Calculations on monoclinic AlAuSiTe<sub>4</sub> (C2, No. 5) with r2SCAN yield a formation energy of -0.24 eV atom⁻¹.

Measurements on RhTeCl (Cm) find a band gap of 0.7 eV (295 K, transmission EELS onset). With r²SCAN+rVV10, we obtain for RhTeCl (P63mc) a computed band gap of 1.08 eV.

With r²SCANh, we obtain for cubic ordered Mg<sub>0.75</sub>Zn<sub>0.25</sub>S (P-43m, No. 215) a computed band gap of 4.21 eV.

With r2SCAN, we obtain for tetragonal Ca<sub>2</sub>Cl<sub>2</sub>Cu<sub>3</sub>O<sub>4</sub> (I4/mmm, No. 139) a mean atomic volume of 15.8 Å3/atom.

With PBEsol, we obtain for triclinic NiVO(OH)<sub>4</sub>·H<sub>2</sub>O (P1, No. 1) a mean atomic volume of 7.0 Å3/atom.

With G0W0@r²SCAN, we obtain for elpasolite cesium sodium yttrium chloride a lowest direct QP gap from one-shot GW starting from r2SCAN of 8.46 eV and a r2SCAN-based G0W0 direct–fundamental gap difference of 0.00 eV.

Calculations on tetragonal N<sub>2</sub>O<sub>2</sub>PTa (P4<sub>3</sub>22, No. 95) with r²SCAN+rVV10 yield a mean atomic volume of 10.1 Å3/atom.

Calculations on tetragonal IrSi<sub>3</sub>Y (I4mm, No. 107) with r2SCAN yield a mass density of 7.12 g/cc, a formation energy with respect to competing phases of -1 meV per atom, a cohesive energy of 5.88 eV atom⁻¹ and an electronic DOS g(E<sub>F</sub>) of 0.25 per eV per atom.

With r2SCAN, we obtain for monoclinic C<sub>6</sub>LaY<sub>2</sub> (C2/m, No. 12) a mean atomic volume of 14.9 Å3/atom.

With derived from the RPA on formation and cohesion (on PBEsol's orbitals), we obtain for orthorhombic BY (Cmcm, No. 63) a heat released on formation per unit weight in the random phase approximation of 0.849 kJ/g.

Calculations on hexagonal GdMgZn (P-62m, No. 189) with PBE yield a bulk modulus B of 50 GPa.

With r2SCAN, we obtain for orthorhombic HfN<sub>3</sub>Th (Cmce, No. 64) a mass density of 9.67 g/cc, a formation energy with respect to competing phases of 283 meV per atom and a cohesive energy of 6.81 eV atom⁻¹.

With r2SCAN, we obtain for tetragonal AlMo<sub>3</sub>Si<sub>5</sub> (I4mm, No. 107) (no spin) a bulk modulus B of 207 GPa.

Calculations on wurtzite-stannite Cu2ZnGeS4 (Pmn21) with PBE yield a formation energy of -0.46 eV atom⁻¹.

With r2SCAN, we obtain for cubic Ga<sub>3</sub>GdRu (Pm-3m, No. 221) a mass density of 8.82 g/cc, a formation energy with respect to competing phases of 18 meV per atom, a cohesive energy of 4.37 eV atom⁻¹ and an electronic DOS g(E<sub>F</sub>) of 0.36 per eV per atom.

Calculations on rhombohedral thallium manganese chloride (R-3c, No. 167) with r²SCAN+U yield a computed direct band gap of 4.63 eV.